ScB5N6 in P-6m2, on the lattice of AlB5N6 by PBE+D3(BJ) -> density of states within about 0.4 eV of the Fermi level 0.100 states/eV per atom
cubic MnTe₂ (manganese ditelluride) in Pa3̄, at the lattice parameters of RuTe₂ by PBE -> density of states within about 0.4 eV of the Fermi level 0.868 states/eV per atom, spin polarisation near the Fermi level -33.54 %, shear modulus (Hill average) 39.08 GPa, Young's modulus (Hill average) 80.52 GPa, elastic constant C11 97.31 GPa, elastic constant C12 -5.82 GPa
AgF₂ (argentic fluoride), freestanding sheet by PBE+U -> density of states within about 0.4 eV of the Fermi level 0.648 states/eV per atom
trigonal C1 N5 Ta1 V5 in P3m1 by LDA -> density of states within about 0.4 eV of the Fermi level 0.731 states/eV per atom
orthorhombic Co3 Ni1 Si8 in Cmmm by LDA -> density of states within about 0.4 eV of the Fermi level 0.272 states/eV per atom
CuNiMn4O8 in F-43m by PBEsol -> density of states within about 0.4 eV of the Fermi level 0.491 states/eV per atom, spin polarisation near the Fermi level -76.04 %, largest spin moment on one atom 2.412 μB
tetragonal VMoO₅ (vanadyl molybdate) in P4/n, ε_biax = +1.2% in the (001) plane by LDA -> density of states within about 0.4 eV of the Fermi level 0.350 states/eV per atom, largest spin moment on one atom 0.000 μB [lab value: unstrained VMoO5 (P4/n): ordered moment = 0.41 μB (for V, 2 K, neutron powder diffraction)]
NbHf3O8 in P2/m by PBE (remark: doubtful) -> density of states within about 0.4 eV of the Fermi level 0.266 states/eV per atom
monoclinic N6 Ti5 Zr1 in C2/m, +1.2% uniaxial deformation along [100] by revTPSS -> density of states within about 0.4 eV of the Fermi level 0.407 states/eV per atom
trigonal Co3 Fe1 in P3̄m1, P3̄m1-ordered, unlike-pair fraction 25% by LDA -> density of states within about 0.4 eV of the Fermi level 1.081 states/eV per atom, spin polarisation near the Fermi level -61.64 %, largest spin moment on one atom 2.536 μB
cubic Co (cobalt metal) in Fm3̄m, antiferromagnetic order between adjacent (111) planes by PBE -> density of states within about 0.4 eV of the Fermi level 2.296 states/eV per atom, largest spin moment on one atom 0.000 μB, Drude plasma energy (mean over directions) 7.862 eV, resistivity times mean free path, ρλ (mean over directions) 2.811 10⁻¹⁶ Ω m², energy relative to the ferromagnetic start 176.9 meV per Co atom [lab value: Co (P63/mmc): plasma energy = 3.97 eV (Drude fit by eye to infrared optical constants), product of resistivity and mean free path = 12.2 10⁻¹⁶ Ω m² (film, by Fuchs' model, Fuchs-Sondheimer fit of resistivity against thickness); Co (cubic close-packed (fcc), nanocrystalline, Fm-3m): ordered moment = 1.8 μB (film, 21.6 nm, for Co, 300 K, SQUID magnetometry)]
LaThRu6B4 in P6/mmm, -3% biaxial strain in the (10-10) plane, other dimensions held by r2SCAN -> density of states within about 0.4 eV of the Fermi level 0.608 states/eV per atom, energy relative to the unstrained cell 43.22 meV/atom, mean in-plane stress, positive in tension -18.47 GPa
orthorhombic Ir1 Nb1 O8 Ru2 in Cmm2, +2% uniaxial deformation along [001] by PBE -> density of states within about 0.4 eV of the Fermi level 0.465 states/eV per atom
Zr3Ti4N7 in C2/m, -0.8% uniaxial strain along [001] by PBEsol -> density of states within about 0.4 eV of the Fermi level 0.397 states/eV per atom, energy relative to the unstrained cell 1.031 meV/atom, uniaxial stress, positive in tension -3.885 GPa
trigonal S3 Se1 Ta1 W1 in P3m1 by rVV10 -> density of states within about 0.4 eV of the Fermi level 0.353 states/eV per atom
trigonal Co3 Ni4 Si4 in P3m1, at the lattice parameters of Co₃Ni₄Ge₄ by PBEsol -> density of states within about 0.4 eV of the Fermi level 0.844 states/eV per atom
monoclinic Se10 Ta3 V1 in Pm by revPBE -> density of states within about 0.4 eV of the Fermi level 0.556 states/eV per atom
cubic ordered CuZnAs₀.₂₅P₀.₇₅ in P4̄3m by PBE -> density of states within about 0.4 eV of the Fermi level 0.092 states/eV per atom
monoclinic O4 V1 W1 in P2₁/c, ε_biax = -1.6% in the (010) plane by PBE -> density of states within about 0.4 eV of the Fermi level 0.574 states/eV per atom, spin polarisation near the Fermi level 19.70 %, largest spin moment on one atom 1.671 μB, energy relative to the unstrained cell 3.589 meV/atom, mean in-plane stress, positive in tension -2.768 GPa
cubic Ca1 Mg1 in Pm3̄m by PBEsol -> density of states within about 0.4 eV of the Fermi level 0.839 states/eV per atom
trigonal Al9 Lu2 Sc1 in P3̄m1 by PBE -> density of states within about 0.4 eV of the Fermi level 0.347 states/eV per atom
monoclinic C5 Hf1 N1 Nb3 Ti2 in Cm, sheared by +4.5% between the [001] and [010] axes by PBEsol -> density of states within about 0.4 eV of the Fermi level 0.298 states/eV per atom, energy relative to the unstrained cell 16.44 meV/atom, shear stress 10.91 GPa
trigonal ordered PbGe₂.₅Si₂.₅ in P3m1, ε_biax = +0.8% in the (0001) plane by LAK -> density of states within about 0.4 eV of the Fermi level 0.052 states/eV per atom
bcc elemental tin in Im3̄m by optB88-vdW -> density of states within about 0.4 eV of the Fermi level 0.635 states/eV per atom